CrAsBr (P-6m2), on the lattice of MoAsBr | RPBE | net magnetic moment μ 0.83 μB per atom
BiCoO2S (Pmm2) | DFT (PBEsol) | net magnetic moment μ 0.00 μB per atom
RuCo8Zn7Sb8 (Fm-3m) | DFT (PBE) | net magnetic moment μ 0.00 μB per atom
CoCl2 (C2/m) | r2SCAN meta-GGA (remark: not the ground state) | net magnetic moment μ 0.00 μB per atom
MoCrSi2 (P2_1) | revPBE (remark: doubtful) | net magnetic moment μ 0.21 μB per atom
Mn2AlB (Pmn21) | DFT (PBEsol) | net magnetic moment μ 0.85 μB per atom
Co3Ag (P-6m2), constrained to the Co3Pd lattice | r2SCAN meta-GGA | net magnetic moment μ 1.32 μB per atom
K2MnPI (Ima2), antiferromagnetic order between adjacent (110) planes | DFT (PBE) | net magnetic moment μ 0.00 μB per atom
PtFe (P4/mmm), constrained to the NiFe lattice | r2SCAN meta-GGA | net magnetic moment μ 1.53 μB per atom [experiment: unstrained Fe0.5Pt0.5 (alloy, Fm-3m): saturation moment per atom = 1.48 μB (4.2 K, magnetization)]
VPd2Pb (Fm-3m) | DFT (PBE) (remark: not the ground state; doubtful) | net magnetic moment μ 0.60 μB per atom
perovskite-type ErRh3C | LDA+U | net magnetic moment μ 0.60 μB per atom
VReS4 (P-3m1), +1% (0001) biaxial strain | optB88-vdW | net magnetic moment μ 0.11 μB per atom
AgPrH2 (P-3m1), 1.5 GPa | r2SCAN meta-GGA | net magnetic moment μ 0.52 μB per atom
RuCo3Ni (R3m) | DFT-LDA | net magnetic moment μ 0.98 μB per atom
CoNiCu (P3m1) | LAK | net magnetic moment μ 0.86 μB per atom
HfTiV2O8 (Pm) | DFT (PBEsol) | net magnetic moment μ 0.17 μB per atom
Mn6SiSnC2 (P4/mmm), on the lattice of Mn6GaSnC2 | DFT-LDA | net magnetic moment μ 0.55 μB per atom
MoMnN (I-4m2) | r2SCAN meta-GGA (remark: doubtful) | net magnetic moment μ 0.74 μB per atom
CoNiB (Fmmm), 4 GPa | DFT (PBEsol) | net magnetic moment μ 0.17 μB per atom
FeNiB2 (Amm2), uniaxial strain ∥ [010]: +2%, transverse dimensions constant | r2SCAN meta-GGA | net magnetic moment μ 0.37 μB per atom
Ni3Pd (Fm-3m) | PW91 | net magnetic moment μ 0.56 μB per atom [experiment: Ni0.75Pd0.25 (alloy, Fm-3m): saturation moment per atom = 0.59 μB]
ZrMoS4 (P2/m) | HSE06 hybrid DFT | net magnetic moment μ 0.33 μB per atom
MnS (R-3m) | revPBE | net magnetic moment μ 0.00 μB per atom
NbCrPb (P-62m) | DFT (PBEsol) | net magnetic moment μ 0.67 μB per atom
Zr3Mn8Si (P3m1), magnetic ordering: ferromagnetic | DFT (PBEsol) | net magnetic moment μ 0.04 μB per atom
Mn2Cr3O8 (P6_3mc) | r2SCAN meta-GGA | net magnetic moment μ 1.23 μB per atom
Sr2TiFeO6 (Fm-3m), constrained to the Sr2RuFeO6 lattice | r2SCAN meta-GGA | net magnetic moment μ 0.40 μB per atom
MnVAs2Br2 (Pm) | DFT (PBEsol) | net magnetic moment μ 0.66 μB per atom
MgFeO2 (P4/mmm) | DFT (PBE) | net magnetic moment μ 0.74 μB per atom
MnSbPO5 (C2/m) | PBE+U | net magnetic moment μ 0.00 μB per atom
PdCo (P-3m1), -3% (0001) biaxial strain, out-of-plane dimension fixed | DFT (PBE) (remark: not the ground state) | net magnetic moment μ 0.00 μB per atom [experiment: unstrained PdCo (alloy, Fm-3m): saturation moment per atom = 1.165 μB (magnetic induction)]
Ba2FeTaO6 (P4/mmm), antiferromagnetic order between adjacent (110) planes | HSEsol | net magnetic moment μ 0.00 μB per atom